Computed values

Co2In3 (P-3m1, #164) by DFT (r2SCAN) (remark: without LO-TO splitting) -> highest phonon wavenumber at q = 0 (without LO–TO splitting) 218 cm-1
MgTlO6Br (P312, #149) by vdW-DF-cx (remark: without LO-TO splitting) -> highest phonon wavenumber at q = 0 (without LO–TO splitting) 591 cm-1
LiKSO4 (I-4) by DFT-PBEsol (remark: without LO-TO splitting) -> highest phonon wavenumber at q = 0 (without LO–TO splitting) 1102 cm-1
Ga3AlNAs3 (Pm, #6), +1% biaxial strain in the (001) plane, other dimensions held by MACE-MPA-0+D3(BJ) (machine-learned potential) (remark: without LO-TO splitting) -> highest phonon wavenumber at q = 0 (without LO–TO splitting) 428 cm-1
Sr2BiSbO6 (R-3, #148), at 2 GPa by DFT (r2SCAN) (remark: without LO-TO splitting) -> highest phonon wavenumber at q = 0 (without LO–TO splitting) 697 cm-1
W5VN6 (P-6m2, #187) by DFT-PBEsol (remark: without LO-TO splitting) -> highest phonon wavenumber at q = 0 (without LO–TO splitting) 586 cm-1
L12 TiIr3 by DFT-PBEsol (remark: without LO-TO splitting) -> highest phonon wavenumber at q = 0 (without LO–TO splitting) 217 cm-1
Au5Ag (P4/mmm), on the lattice of Au5Cu by DFT (r2SCAN) (remark: without LO-TO splitting) -> highest phonon wavenumber at q = 0 (without LO–TO splitting) 179 cm-1
Li2BaCaAs2 (P-3m1, #164), on the lattice of Li2BaCaP2 by DFT (r2SCAN) (remark: without LO-TO splitting) -> highest phonon wavenumber at q = 0 (without LO–TO splitting) 427 cm-1
Cr2RhAu5 (I4/mmm, #139) by DFT-PBEsol (remark: without LO-TO splitting) -> highest phonon wavenumber at q = 0 (without LO–TO splitting) 208 cm-1
HfTeH2 (R3m, #160) by hybrid DFT (HSE06) (remark: without LO-TO splitting) -> highest phonon wavenumber at q = 0 (without LO–TO splitting) 1299 cm-1
ilmenite-type lithium niobate (R-3, #148), +1% biaxial strain in the (11-20) plane by DFT-PBEsol (remark: without LO-TO splitting) -> highest phonon wavenumber at q = 0 (without LO–TO splitting) 772 cm-1 [measured: unstrained LiNbO3 (R-3): highest zone-centre phonon = 738 cm⁻¹ (powder, Raman scattering)]
SrMgO2 (R-3m, #166) by DFT (r2SCAN) (remark: without LO-TO splitting) -> highest phonon wavenumber at q = 0 (without LO–TO splitting) 502 cm-1
B2 NiMn, +1.6% uniaxial strain along [110] by MEAM (force field) (remark: without LO-TO splitting) -> highest phonon wavenumber at q = 0 (without LO–TO splitting) 321 cm-1
InGaAl2P2Sb2 (P2, #3) by DFT (r2SCAN) (remark: without LO-TO splitting) -> highest phonon wavenumber at q = 0 (without LO–TO splitting) 378 cm-1
CrIr3 (Pm-3m) by PET-OMat-S (machine-learned potential) (remark: without LO-TO splitting) -> highest phonon wavenumber at q = 0 (without LO–TO splitting) 177 cm-1